Computed values

When CaZrN2 (space group R-3m, No. 166) is calculated with DFT (LDA), the B0 is 188 GPa. We ran DFT-r2SCAN on the Hg3TeSe2(33-1) surface (space group Cc, No. 9) and found that its specific surface energy is 0.18 J/m^2. We ran DFT-HSE06 on LuTaO4 (space group P2/c, No. 13) and found that its theoretical electronic band gap is 6.03 eV. We ran DFT-r2SCAN on Sc3WO7 (space group C2221, No. 20) and found that its cell volume per atom is 11.4 Å³ per atom. We ran DFT-r2SCAN on the Zn2GaAsN4(120) surface (space group Pmn21, No. 31) and found that its specific surface energy is 1.41 J/m^2. When Zr6ON2 (space group Pnnm, No. 58) is calculated with DFT-r2SCAN, the D_calc is 6.77 g/cm3, the ΔE vs. competing phases is 35 meV atom⁻¹, the E_coh per atom is 6.72 eV/atom and the density of states at the Fermi level is 0.70 per eV per atom. We ran r2SCAN+D4 on PtBi2 (space group P31m, No. 157) and found that its modulus of rigidity (G) is 19 GPa and its modulus of elasticity is 51 GPa. We ran r2SCAN+rVV10 on GaGe6Te8 (space group R-3, No. 148) and found that its B0 is 24 GPa. We ran DFT-r2SCAN on GdIn (space group P4/mmm) and found that its B0 is 58 GPa. When SrTm2S4 (space group Pnma, No. 62) is calculated with DFT-r2SCAN, the conduction-band density of states effective mass is 0.57 mₑ, the hole density-of-states effective mass is 1.39 mₑ, the smallest splitting between the lowest and next conduction bands near the conduction band minimum is 0.31 eV, the smallest principal value of the conduction-band effective mass tensor is 0.29 mₑ, the largest principal value of the conduction-band effective mass tensor is 1.03 mₑ and the magnitude of the exchange splitting of the conduction band edge is 0.00 eV. We ran r2SCAN+U on MoO3 (space group Ama2, No. 40) and found that its theoretical smallest direct band-gap energy Eg,dir is 3.60 eV. When MoO3 (orthorhombic alpha-MoO3, Pnma) is measured, the smallest direct gap is 3.2 eV (nanostructure, diffuse reflectance spectroscopy). When the L10 MnGa(101) surface is calculated with DFT-r2SCAN (remark: on (101), next to Mn), the kinetic barrier to dissociation of surface-bound H2O with the r2SCAN meta-GGA is 1.07 eV, the kinetic barrier to dissociative adsorption of H2O gas with the r2SCAN meta-GGA is 0.70 eV and the r2SCAN saddle-point energy for H2O dissociation is 0.701 eV. We ran DFT-HSE06 on chalcopyrite CuGaS2 (space group I-42d, No. 122) and found that its theoretical smallest direct band-gap energy Eg,dir is 2.15 eV and its bandgap calculated with spin–orbit coupling (SOC) is 2.14 eV. As measured, CuGaS2 (I-42d) has a band gap of 2.43 eV and a band gap of 2.4 eV (chalcopyrite, direct). We ran HSE06 with spin-orbit coupling where it matters, over all directions on Sr3Ga2O6 (space group I4/mmm) and found that its conduction-band effective mass is 0.41 mₑ. We ran HSE06 (on a learned potential's structures, which DFT didn't relax again where its forces were small, with any size correction from that potential's own relaxations, and in HSE06's lattice) on MnSb2O6 (space group P321, No. 150) and found that its copper interstitial migration energy along the most favorable pathway (HSE06) is 0.488 eV. When Zr2HgIn3 (space group Cmmm, No. 65) is calculated with DFT-r2SCAN, the formation energy is -0.37 eV/atom. We ran DFT-r2SCAN on the (10-11) surface of Fe3AlC (space group R-3m) (remark: on the FeAl side of (10−11), N next to Fe, H to Al and Fe) and found that its kinetic barrier to dissociation of surface-bound NH3 with the r2SCAN meta-GGA is 1.38 eV, its kinetic barrier to dissociative adsorption of NH3 gas with the r2SCAN meta-GGA is 0.48 eV and its r2SCAN saddle-point energy for NH3 dissociation is 0.479 eV. We ran DFT-r2SCAN on HoCo2Ge2 (space group I4/mmm, No. 139) (remark: 4f moments left out) and found that its magnetization M is 0.00 μ_B/atom. As measured, it has a saturation moment per atom of 1.78 μB (in a saturating field, along c, 1.85 K, SQUID magnetization isotherm up to 70 kOe). We ran DFT-r2SCAN on HfCuGe2 (space group P4/nmm, No. 129) and found that its formation energy is -0.43 eV/atom. When BaErAgS3 (space group C2/m, No. 12) is calculated with DFT-r2SCAN, the ion-clamped dielectric constant (r²SCAN) is 6.01. When a substitutional Nb impurity at the Cu site (Nb_Cu) in Cu10Hg3Zn2Sn5S20 (space group C2, No. 5) is calculated with the study of a defect (r2SCAN, against HSE06's band edges), the ΔHf of the defect at EF = E_VBM + Eg/2 in its most favorable growth limit is 2.58 eV. We ran DFT-r2SCAN on the HfGe7Si16S48(201) surface (space group C2, No. 5) (remark: perhaps lowered by a distortion) and found that its specific surface energy is 0.37 J/m^2. When Co7SnB16O32 (space group C2) is calculated with r2SCAN+U, the D_calc is 4.38 g/cm3 and the ΔE vs. competing phases is 88 meV atom⁻¹. We ran BEEF-vdW on Bi2O2Te (space group I4/mmm, No. 139) (compare: mixture) and found that its E_f (BEEF-vdW) is -0.891 eV/atom, its standard deviation σ_BEEF of the formation energy E_f is 0.130 eV/atom, its ensemble uncertainty of the reaction energy for formation from the competing phases is 33 meV atom⁻¹ and its ensemble probability of stability against decomposition into its competing phases is 41 %.